crystal; space group; case; measured; theory; remark; static dielectric constant ε0
tetragonal CdMg4S4Se; I-4m2, No. 119; -; -; DFT-r2SCAN; -; 6.8
trigonal CsTiO6Br; P312, No. 149; -; -; DFT-r2SCAN; -; 10.9
rhombohedral NaZnSeH; R-3m, No. 166; +1.5% biaxial strain in the (11-20) plane; -; DFT-r2SCAN; -; 10.1
rhombohedral MgZn2In2O6; R3m, No. 160; -; -; DFT-r2SCAN; -; 12.1
rhombohedral LuGaF6; R-3, No. 148; -; -; DFT-PBEsol; -; 6.3
hexagonal MgPdO3; P6322, No. 182; -; -; DFT-r2SCAN; -; 12.0
chalcopyrite CuAlSe2; I-42d, No. 122; -2% biaxial strain in the (100) plane; unstrained CuAlSe2 (I-42d): static permittivity 8.28 (in the basal plane, polarised infrared reflectivity); DFT-PBEsol; doubtful; 10.1
CuNbO3; R-3; -; -; DFT-PBEsol; doubtful; 29.7
rhombohedral Cd2ScBiO6; R3, No. 146; -; -; DFT-PBEsol; doubtful; 20.1
rhombohedral ordered In0.2Ga0.8P; R3m, No. 160; -; -; DFT-PBEsol; doubtful; 13.1
orthorhombic SrZrO3; Pnma, No. 62; +1% biaxial strain in the (001) plane; unstrained SrZrO3 (Pnma): static permittivity 38 (ceramic, 293 K, at 1 MHz); DFT-r2SCAN; -; 38.6
GeO2; Pna21; +0.5% uniaxial strain along [100]; unstrained GeO2 (P42/mnm): static permittivity 14.5 (single crystal, in the basal plane, infrared reflectance); DFT-r2SCAN; -; 5.1
CsClF2; C2/m; -; -; DFT-PBEsol; -; 6.0
trigonal LiTlZrF6; P312, No. 149; -3% biaxial strain in the (0001) plane; -; DFT-r2SCAN; -; 9.3
monoclinic In3YSb2Te6; Cm, No. 8; -; -; DFT-r2SCAN; doubtful; 42.1
orthorhombic SiO2; C2221, No. 20; -; SiO2 (phase not stated): static permittivity 3.9; DFT-PBEsol; -; 4.0
monoclinic BaHBrCl; Pm, No. 6; +0.5% biaxial strain in the (001) plane; -; DFT-PBEsol; -; 8.9
tetragonal MgCdSn2P4; I-4, No. 82; -; -; DFT-PBEsol; doubtful; 13.5
monoclinic LuInF4; C2/c, No. 15; -; -; DFT-PBEsol; -; 16.5
hexagonal ScTlSSe; P-6m2, No. 187; -; -; DFT-r2SCAN; -; 27.5
4H-ZnS; -; -1% uniaxial strain along [11-20]; unstrained ZnS (F-43m): static permittivity 8.9 (300 K, oscillator fit to infrared reflectivity); DFT-r2SCAN; -; 8.4
rhombohedral NaLa2TaO6; R3, No. 146; -; -; DFT-PBEsol; -; 20.0
orthorhombic Mg3Hf2TiIr3Ga3; Imm2, No. 44; +2.4% biaxial strain in the (001) plane; -; DFT-PBEsol; doubtful; 37.3
orthorhombic CaCdHgF6; Imm2, No. 44; on the lattice of SrCaHgF6; -; DFT-r2SCAN; -; 11.6
orthorhombic CaGeO3 perovskite; -; -; static permittivity 25 (perovskite, approximate, decompressed high-pressure phase, infrared reflectivity); DFT-r2SCAN; -; 18.1
monoclinic Ag2Al2SSe3; C2, No. 5; +2.4% uniaxial strain along [100]; -; DFT-r2SCAN; -; 8.4
tetragonal CsBaSb; P4/nmm, No. 129; -; -; DFT-PBEsol; doubtful; 9.8
tetragonal Cs2TeI4; I4/mmm, No. 139; -; -; r2SCAN+D4; -; 6.6
tetragonal LiZn2AlS4; I-42m, No. 121; -; -; DFT-PBEsol; -; 7.9
monoclinic Ba3SrPb2S8; C2, No. 5; on the lattice of Ba3SrSn2S8; -; DFT-PBEsol; -; 12.9
monoclinic BeMg3SeS3; Cm, No. 8; -; -; DFT-r2SCAN; -; 7.7
monoclinic YInGe2O7; C2, No. 5; -; -; DFT-PBEsol; -; 11.7